B1 rubidium fluoride(0 0 1) slab, 14.0 Å film by HSE06@PBE -> calculated bandgap 6.8 eV [expt.: bulk RbF (Fm-3m): band gap 10.0 eV (approximate value)]
TiSiO4 [P2/c], (001) surface, 8.9 Å film by DFT (PBEsol) -> calculated bandgap 1.7 eV
GeP [C2/m], sheet, 2 layers by HSE06@PBE -> calculated bandgap 1.2 eV [expt.: bulk GeP (C2/m): band gap 0.9 eV]
hexagonal germanium dioxide (GeO2) [P6322, No. 182] by r2SCANh -> calculated bandgap 4.5 eV [expt.: GeO2 (rutile, P42/mnm): optical gap 5.35 eV (direct-allowed transition)]
orthorhombic WGeSi(1 0 0) slab [Ibam, No. 72], 8.0 Å film by DFT-LDA -> calculated bandgap 0.0 eV
CdI2-type hafnium diselenide, two-dimensional crystal, 2 layers by PBE0@PBE -> calculated bandgap 1.9 eV [expt.: bulk HfSe2 (P-3m1): band gap 1.1 eV]
rhombohedral yttrium orthoaluminate (YAlO3) [R-3c, No. 167], (11-20) facet, 5.3 Å film by PBE0@PBE -> calculated bandgap 6.3 eV
gray antimony (Sb), (10-11) facet, 10.8 Å film by DFT (PBEsol) -> calculated bandgap 0.0 eV [expt.: bulk Sb (amorphous): band gap 0.1 eV]
hexagonal-diamond Ge [P63/mmc], (11-20) surface, 8.0 Å film, hydrogen-capped by HSE06 hybrid DFT -> calculated bandgap 2.1 eV
trigonal lanthanum yttrium oxide (LaYO3) [P3m1, No. 156], (11-20) facet, 9.5 Å film by BLYP -> calculated bandgap 2.8 eV
tetragonal TeSe(1 1 0) slab [P4/mmm, No. 123], 11.5 Å film by PW91 -> calculated bandgap 0.0 eV [expt.: bulk Se0.5Te0.5 (alloy, P3121): optical gap 0.75 eV (approximate, nominal composition, optical absorption)]
hexagonal AlGaInAs3(10-10) slab [P63mc, No. 186], 10.6 Å film by DFT (PBEsol) -> calculated bandgap 0.8 eV
cubic Ba6N2AsP [Fm-3m, No. 225] by mBJ -> calculated bandgap 0.7 eV
Ge2SeTe [Cm], (010) surface, 10.1 Å film by HSE06 hybrid DFT -> calculated bandgap 1.2 eV
chalcopyrite copper gallium diselenide by PBE+D3(BJ) -> calculated bandgap 0.2 eV [expt.: band gap 1.68 eV (bulk)]
Cu2O [Pn-3m], (111) surface, 9.8 Å film by HSEsol -> calculated bandgap 1.9 eV [expt.: bulk Cu2O (cuprite, Pn-3m): band gap 2.17 eV]